Simulation summary

formula & space group & functional & volume [Å^3/atom] & measured \\
\hline
W$_5$MoNi$_2$ & P$\bar{4}$m2 & PET-OMat-S (machine-learned potential) & 14.9 & - \\
Hf$_2$TiS$_5$Se & Cm & SCAN+rVV10 & 21.7 & - \\
TaIr4Al5 & P4/mmm & DFT (PBEsol) & 13.9 & - \\
Rh$_5$NiAl$_4$ & P4/mmm & MACE-MPA-0 (machine-learned potential) & 13.4 & - \\
Li$_3$Hg$_2$In$_3$S$_8$ & P$\bar{4}$ & HISS & 23.2 & - \\
Cs2CeCl6 & Fm-3m & optB88-vdW & 32.5 & Cs2CeCl6 (P-3m1): volume = 32.48 Å³/atom (diffraction) \\
MgBe$_2$Hg$_9$S$_6$Te$_6$ & Cm & HSE06 hybrid DFT & 28.0 & - \\
TaMo$_2$B$_2$ & P4/mbm & DFT (PBEsol) & 11.6 & - \\
AgAu$_3$C$_4$N$_4$S$_4$ & P1 & HSE06 hybrid DFT & 23.0 & - \\
brookite TiO$_2$ & Pbca & r2SCAN meta-GGA & 10.8 & volume = 10.72 Å³/atom (diffraction) \\
TaNb$_3$C$_2$N$_2$ & P$\bar{6}$m2 & r2SCAN meta-GGA & 10.9 & - \\
orthorhombic Mo$_2$C & - & SevenNet-l3i5 (machine-learned potential) & 12.6 & - \\
RbLiBr2 & Immm & DFT (PBEsol) & 30.6 & RbLiBr2 (Cmcm): volume = 31.56 Å³/atom (diffraction) \\
BaPbCr$_2$O$_8$ & I$\bar{4}$ & PET-MAD-S 1.6 (machine-learned potential) & 14.8 & - \\
ZnHgGeTe$_4$ & C2 & DFT (PBEsol) & 30.4 & - \\
VCo$_2$Ge & I4/mmm & HSE06 hybrid DFT & 11.8 & - \\
Zn$_2$SnSiN$_4$ & Pmn2$_1$ & r2SCAN meta-GGA & 11.8 & - \\
Ti$_2$Ru$_3$Ni$_2$Al$_3$ & P4mm & DFT (PBEsol) & 13.1 & - \\
Bi$_3$SbV$_4$O$_{16}$ & P2 & r2SCAN meta-GGA & 13.3 & - \\
Ti$_3$Rh$_2$Pt$_2$ & C2/m & DFT (PBEsol) & 14.7 & - \\
Au$_4$Ag$_3$In$_2$ & C2/m & DFT (PBEsol) & 17.7 & - \\
Ge$_6$TeSe$_5$ & Cm & rev-vdW-DF2 & 24.9 & - \\
CoNi5Al9 & R3 & EAM (force field) & 15.7 & - \\
Na$_3$TeF & Pm$\bar{3}$m & WC & 20.5 & - \\
CrPt$_3$ & P6$_3$/mmc & r2SCAN+rVV10 & 14.6 & CrPt3 (Pm-3m): volume = 14.52 Å³/atom (diffraction) \\
TiB & Cmcm & r2SCAN meta-GGA & 10.6 & TiB (Pnma): volume = 10.67 Å³/atom (diffraction) \\
MnCuFe$_3$Al$_3$ & Imm2 & MACE-MPA-0 (machine-learned potential) & 12.2 & - \\
Sc4Li3AgSe8 & I-4 & r2SCAN meta-GGA & 21.3 & - \\
In$_3$AlN$_2$P$_2$ & Cm & r2SCAN meta-GGA & 18.7 & - \\
CoPt$_4$Cu$_5$ & P$\bar{1}$ & r2SCAN meta-GGA & 13.2 & - \\
HfSn$_2$Se$_6$ & R$\bar{3}$ & r2SCAN+D3(BJ) & 26.4 & - \\
CsRb$_2$Ag$_3$BiSb & R3m & PBEsol+D3 & 32.6 & - \\